First-principles data

Formula  Space group  Case  Functional  Remark  Result  observed
tetragonal ordered ZnS0.5Se0.5  P-4m2, No. 115  -  GGA-PBEsol  -  a-axis lattice constant 3.888 angstrom; unit-cell edge length c 5.497 angstrom; density 4.831 g/cm3; average nearest-neighbor distance 2.360 angstrom; min. Zn–1NN distance 2.339 angstrom; longest Zn–neighbour distance in the first coordination sphere 2.425 angstrom  -
cubic NaS (sodium sulfide)  Pm-3m, No. 221  -  DFT-LDA  doubtful: it includes the strain energy of another functional's geometry  total energy with respect to the P63/mmc structure 330.5 meV/atom  -
SnGeS3Se  P1  -1.5% biaxial strain in the (001) plane  r2SCAN meta-GGA  -  effective mass of electrons 0.37 m_0  -
monoclinic ordered W0.5Mo0.5Se0.25Te1.75  Pm, No. 6  [010], [001] shear strain component = +2.25%  rVV10  -  average DOS within approximately ±0.4 eV of the Fermi level 0.317 states/eV per atom; elastic strain energy 0.845 meV/atom; shear stress τ 0.453 GPa  -
monoclinic ordered Mg0.25Cd0.25Zn0.5Se  Pm, No. 6  -  GGA-PBE  -  a-axis lattice constant 6.870 angstrom; b-axis lattice constant 4.172 angstrom; unit-cell edge length c 7.209 angstrom; density 4.689 g/cm3; average nearest-neighbor distance 2.520 angstrom; lattice angle β of the conventional cell 90.02 degrees  -
rhombohedral intermetallic IrPb  R-3m, No. 166  -  GGA-PBEsol  without LO-TO splitting  highest Γ-point phonon frequency 150 cm^-1  -
tetragonal CrOsO6 (chromium osmium oxide)  P4/mbm, No. 127  -  GGA-PBEsol  -  V/N 11.9 Å³ per atom  -
W4CrN5  I4/m  at 3 GPa  GGA-PBEsol  -  average DOS within approximately ±0.2 eV of the Fermi level 0.302 states/eV per atom; max. atomic spin moment m_s 2.763 μB  -
cubic ordered K0.5Na0.5ZnF3  Fm-3m, No. 225  under uniaxial strain of -3% in the [001] direction  HSE06@PBE  -  calculated band gap 5.82 eV  -
AgYTe2  P4/mmm  at 1 GPa  GGA-PBE  -  average DOS within approximately ±0.2 eV of the Fermi level 0.309 states/eV per atom; mean Fermi speed 5.140 10⁵ m/s  -
monoclinic TiSnS2Te2  Pm, No. 6  -  SevenNet-0 (machine-learned potential)  doubtful: it includes the strain energy of another functional's geometry  formation energy -0.66 eV per atom  -
rhombohedral NiMnPtPdCo2Fe2  R3m, No. 160  under 6 GPa  optB86b-vdW  -  net magnetization 1.71 μB per atom  -
tetragonal EuPd2Ge2 (europium palladium germanide)  P4/nmm, No. 129  +1.5% equibiaxial strain in (110), other strain components zero  PET-OMat-S (machine-learned potential)  -  elastic strain energy 5.421 meV/atom; direction-averaged in-plane stress σ_ip (positive for tension) 2.841 GPa  -
B20 CoSi  -  -  DFT-LDA  -  V/N 10.4 Å³ per atom  -
tetragonal ZrOS  P4/nmm  +2% uniaxial strain along [110]  GGA-PBEsol  doubtful  ε_s 22.2  -
ZnTe  R3m  -  WC  -  formation energy -0.25 eV per atom  ZnTe (F-43m): formation enthalpy -119.3 kJ/mol (298 K)
trigonal WTaS4 (tungsten tantalum sulfide)  P-3m1, No. 164  -  DFT-LDA  -  V/N 17.5 Å³ per atom  -
rhombohedral TiCrN2 (titanium chromium nitride)  R-3m, No. 166  -  GGA-PBEsol  -  average DOS within approximately ±0.2 eV of the Fermi level 0.309 states/eV per atom; mean Fermi speed 4.952 10⁵ m/s; spin polarization near the Fermi level -38.69 %; max. atomic spin moment m_s 2.184 μB  -
tetragonal Sr3Ti2SnO9 (strontium titanium tin oxide)  P4/mmm, No. 123  -  MACE-MPA-0 (machine-learned potential)  -  V/N 12.8 Å³ per atom  -
tetragonal Ag2MgSiS4  I-4, No. 82  -  GGA-PBEsol  -  harmonic mean of the directional hole effective masses 1.074 m_0  -
Hf2ZrS6 (hafnium zirconium sulfide)  -  atomically thin sheet, in-plane strain: +1%, biaxial  GGA-PBEsol  -  electron affinity (EA) 5.21 eV  -
monoclinic Ag3Cu5O4 (silver copper oxide)  Cm, No. 8  under biaxial strain of +1.5% in the (001) plane  GGA-PBEsol  doubtful: the gap is so narrow that the bands may be inverted  harmonic mean of the directional hole effective masses 0.836 m_0  -
rhombohedral Cu2CdO4 (copper cadmium oxide)  R3m, No. 160  -  GGA-PBEsol  doubtful: it includes the strain energy of another functional's geometry  total energy with respect to the I41/amd structure 95.35 meV/atom  -
cubic intermetallic FeNi  Pm-3m, No. 221  -  AM05  -  net magnetization 1.75 μB per atom  Fe0.5Ni0.5 (alloy, Fm-3m): saturation moment per atom 1.69 μB (experimental value quoted from Swartzendruber et al.)